First-principles data

Calculations on VTa5C3 (P3m1) with HSE06 yield a calculated E_gap of 0.0 eV. With optPBE-vdW, we obtain for B2 AlRh (Pm-3m) (+1% biaxial strain in the (111) plane) a calculated E_gap of 0.0 eV. With LDA (VWN), we obtain for CdPb5S6 (P-3m1) a calculated E_gap of 0.4 eV. Calculations on Al3GaBAs5 (R3m) with RS-DDH yield a calculated E_gap of 0.8 eV. With TASK, we obtain for BiSnHgAs (I2_12_12_1) a calculated E_gap of 0.0 eV. Calculations on NbHfK2O6 (Fm-3m) with LDA yield a calculated E_gap of 0.0 eV. Calculations on AlY2ScO6 (C2/m) with LDA yield a calculated E_gap of 4.3 eV. With HSEsol, we obtain for AsNO (I2_12_12_1) a calculated E_gap of 4.0 eV. Calculations on Al4GaPdSc (P4/mmm) with HSEsol+SOC yield a calculated E_gap of 0.0 eV. Calculations on AgNb8 (I4/mmm) (-1% biaxial strain in the (001) plane) with HSE06 yield a calculated E_gap of 0.0 eV. Calculations on ordered ZnS0.5Se0.5 (R3m) with BEEF-vdW yield a calculated E_gap of 1.4 eV. With HSE06, we obtain for Ag2S3 (Fdd2) a calculated E_gap of 0.0 eV. With DD-r2SCANH, we obtain for AlTlBeSe4 (I-4) a calculated E_gap of 1.8 eV. Calculations on cubic Hf3N4 (I-43d) (-1.5% uniaxial strain along [110]) with GW (G0W0@r2SCAN) yield a calculated E_gap of 1.6 eV. Experiment gives unstrained Hf3N4 (I-43d) a band gap of 1.8 eV (at an unstated temperature, by x-ray absorption and emission). Calculations on In2Ga3N4Sb (Cm) with HSE06 yield a calculated E_gap of 0.0 eV. With r2SCAN, we obtain for ordered RuTa0.5Nb0.5N2 (P3m1) a calculated E_gap of 0.0 eV. With HSEsol, we obtain for InGaZnO4 (R3m) (+1% biaxial strain in the (10-10) plane) a calculated E_gap of 2.7 eV. In experiments on unstrained InGaZnO4 (R-3m), the band gap is 3.5 eV (single crystal). Calculations on SnSc2Se3S (Cm) with PBEsol (remark: doubtful: the gap is so narrow that the bands may be crossed or inverted) yield a calculated E_gap of 0.1 eV. With HSEsol, we obtain for Mg3HgS2Se2 (R3m) a calculated E_gap of 2.0 eV. With rVV10, we obtain for PoTeSe4 (C2) a calculated E_gap of 0.3 eV. Calculations on RuLaNaH6 (F-43m) (+4.5% shear strain between [001] and [110]) with PBEsol+DMFT yield a calculated E_gap of 2.4 eV. With r2SCAN, we obtain for α-Cs3Sb2Cl9 (P-3m1) (on the lattice of Cs3As2Cl9) a calculated E_gap of 2.4 eV. Experimentally, unstrained Cs3Sb2Cl9 (P-3m1) has an optical gap of 2.86 eV (295 K, UV-vis absorption). Calculations on Rh4TiIn3 (P4/mmm) with vdW-DF yield a calculated E_gap of 0.0 eV. Calculations on ScNaSeTe (R3m) with HSE06 yield a calculated E_gap of 1.5 eV. Calculations on ZnBaBO3F (P-6) (+3% biaxial strain in the (11-20) plane) with RS-DDH yield a calculated E_gap of 6.8 eV. In experiments on unstrained ZnBaBO3F (P-6), the optical gap is 5.56 eV (UV cut-off). With r2SCAN+D3(BJ)-ATM, we obtain for Lu2SrS2H4 (I4/mmm) a calculated E_gap of 0.6 eV. With HISS, we obtain for InLiHf2 (P4/mmm) a calculated E_gap of 0.0 eV. Calculations on AlSiCN (P3m1) (-3% biaxial strain in the (11-20) plane) with LDA yield a calculated E_gap of 3.0 eV. Calculations on AlGa5P2As4 (R3) with DD-r2SCANH yield a calculated E_gap of 1.8 eV. Calculations on SnZnN2 (R3m) with PBEsol0 yield a calculated E_gap of 0.4 eV. With HSE06, we obtain for La2AsSe (Pmmn) a calculated E_gap of 0.0 eV. Calculations on Mo3Ta3Sb2 (R32) with HSE06 yield a calculated E_gap of 0.0 eV.